Computed values

r2SCAN0 predicts that YbAl2 (space group #227) has an a-axis lattice constant of 7.935 Å. When YbAl2 (Fd-3m) is measured, a = 7.884 Å (powder XRD). optB88-vdW gives cubic SrF2 (space group #225) a bulk modulus B0 of 71 GPa. As measured, it has a bulk modulus of 71.4 GPa (at 298 K, by ultrasonic pulse superposition, on a single crystal).